Calculated properties

According to PET-OMat-S (machine-learned potential), NbWS₄ (P2/m) (remark: doubtful: it includes the strain energy of another functional's geometry) has an energy of mixing from NbS2 and WS2 in the R-3m structure of -1.515 meV/atom.
According to OFR2, a (010)-oriented Sr₂ZnGeN surface (P2₁/m) (9.4 Å film) (remark: doubtful: it includes the strain energy of another functional's geometry) has a surface energy of 0.97 J/m2.
According to r²SCAN, a (100)-oriented MgNiP surface (P4/nmm) (7.5 Å film) has a surface energy of 1.13 J/m2.
At the HSE level, a gallium atom occupying a gold lattice site (GaAu) (11-fold site) in Au₂Zn₃Sn₂ (P6₃/mmc) (1 in 12) (remark: doubtful) shows a substitution energy of 0.94 eV.
According to HISS, the (010) surface of Li5NBr2 (Immm) (6.0 Å film) has an ionization energy of 5.14 eV.
According to GGA-PBEsol, LiLuNiGe (F-43m) has a volume of 14.4 Å³/atom.
According to Stillinger-Weber (force field), ZnS (Cm) has a volume of 19.7 Å³/atom. In the lab, ZnS (P63mc) shows a volume of 19.81 Å³/atom (diffraction).
At the r²SCAN level, Mg₂CeSi₂ (P4/mmm) shows a net moment of 0.19 μB/atom.